CsRbY2Cd2N4 (P222, #16) by DFT-PBE -> computed electronic band gap 0.37 eV
Ga4Lu3InO12 (R3, #146) by HSEsol -> computed electronic band gap 4.25 eV
wurtzite AlN, (10-10) surface, d_slab = 13.6 Å by optB86b-vdW -> computed electronic band gap 2.68 eV [experimental value: bulk AlN (adamantine, P63mc): band gap = 6.2 eV (300 K)]
wurtzite BP (P63mc, #186) by DFT-HSE06 -> computed electronic band gap 1.67 eV [experimental value: BP (F-43m): band gap = 2.0 eV (300 K)]